Au₃Ga₂ (space group No. 164) / DFT-PBEsol / formation energy: -0.2 eV per atom
Ta₃In (space group No. 65) / DFT (LDA) (remark: doubtful: it includes the strain energy of another functional's geometry) / energy relative to the P4/mmm structure: 52.86 meV/atom
Sc₂GaSi₂ (space group No. 127) / DFT (LDA) / density of states within about 0.2 eV of the Fermi level: 0.326 states/eV per atom
Pb₂NH (space group No. 164) / r2SCAN+D3(BJ) / volume: 17 Å³ per atom
Li₃ClI₂ (space group No. 44) / HSE12s / calculated band gap: 5.2 eV
ScAg₂Ga₂ (space group No. 139) / hybrid DFT (HSE06) (remark: without LO-TO splitting) / highest zone-center phonon: 260 cm⁻¹
FeAs2 (space group Pnnm) / DFT (r2SCAN) / volume: 15 Å³ per atom; vs experiment: volume 15.23 Å³/atom (diffraction)
RbKS (space group No. 129) / rSCAN / calculated smallest direct gap: 2.515 eV
Na₂KPS₄ (space group No. 121) / DFT-PBEsol / formation energy: -0.9 eV per atom
SnHfSi2O8 (space group Cmm2) / DFT-PBEsol / transverse speed of sound in a polycrystal: 4.458 km/s / elastic Debye temperature: 685.7 K
LaPt₄Al₃ (space group No. 166), +1.5% biaxial strain in the (11-20) plane / DFT (r2SCAN) / lowest optical phonon at the zone centre (negative if imaginary): 62.92 cm⁻¹
In3AlN3Sb (space group P3m1) / PET-OMat-S (machine-learned potential) / formation energy: 0.0 eV per atom
MgLaAu₂Zn₂ (space group No. 164) / hybrid DFT (HSE06) / calculated band gap: 0.0 eV
MoZn₃ (space group No. 221) / optB88-vdW / volume: 14 Å³ per atom
Ca₄ZnHg₃As₄ (space group No. 1) / PET-MAD-S 1.6+D3(BJ) (machine-learned potential) / bulk modulus: 50 GPa
TaW₂Ti₂ (space group No. 139) / MACE-MPA-0 (machine-learned potential) / formation energy: 0.0 eV per atom
Ga2AlNP2 (space group Imm2), at 2 GPa / DFT (r2SCAN) / volume: 16 Å³ per atom
Li₃Lu₃ZnAg₂ (space group No. 174) / DFT-PBEsol / density of states within about 0.4 eV of the Fermi level: 0.814 states/eV per atom / shear modulus (Hill average): 15.32 GPa / Young's modulus (Hill average): 41.98 GPa / highest zone-centre vibration of the computed cell: 400.4 cm⁻¹ / energy of mixing from LiLuZn and LiLuAg in the P-62m structure: 4.019 meV/atom / Poisson's ratio (Hill average): 0.370
TaWMoRu (space group F-43m) / DFT (r2SCAN) / density of states within about 0.2 eV of the Fermi level: 0.695 states/eV per atom / mean Fermi velocity: 4.097 10⁵ m/s
ScInS₂ (space group No. 166) / DFT-PBEsol (remark: doubtful: the gap is so narrow that the bands may be inverted) / electron effective mass: 0.94 electron masses
double perovskite tricalcium tungstate, +2.25% shear strain between [100] and [010] / MS-B86bl / calculated smallest direct gap: 3.682 eV
hafnium(IV) sulfide (space group No. 166) / HISS / calculated band gap: 2.1 eV; vs experiment: HfS2 (1T octahedral layered, P-3m1): band gap 1.96 eV
NaCaAt3 (space group P63/mmc) / HSEsol / calculated smallest direct gap: 2.411 eV
GaAlS₂Se (space group No. 8), +0.5% biaxial strain in the (100) plane / hybrid DFT (HSE06) / lowest optical phonon at the zone centre (negative if imaginary): 89.51 cm⁻¹
Cu₆Ag₂Ge (space group No. 44) / hybrid DFT (HSE06) / volume: 14 Å³ per atom
NiCu (space group I41/amd) / BLYP / density of states within about 0.2 eV of the Fermi level: 1.512 states/eV per atom / mean Fermi velocity: 1.579 10⁵ m/s
Ba4Hf3O10 (space group I4/mmm), +0.75% shear strain between [100] and [001] / r2SCAN+D3(BJ)-ATM+SOC / calculated smallest direct gap: 4.183 eV
cadmium metaborate (space group No. 66), +0.8% uniaxial strain along [100] / PBEsol0+SOC / calculated smallest direct gap: 5.577 eV
PdV (space group No. 221) / PET-OMat-S (machine-learned potential) (remark: without LO-TO splitting) / highest zone-center phonon: 148 cm⁻¹
Cs₂KTl₃I₆ (space group No. 8) / DFT (r2SCAN) / mean electronic relative permittivity: 3.591 / long-wavelength refractive index (mean over directions): 1.895
Mn₄Pd₃Pt (space group No. 123) / PET-OMat-S (machine-learned potential) (remark: not the ground state) / lowest optical phonon at the zone centre (negative if imaginary): 60.39 cm⁻¹
Ga4Se2TeS3 (space group P1) / BLYP / calculated band gap: 0.6 eV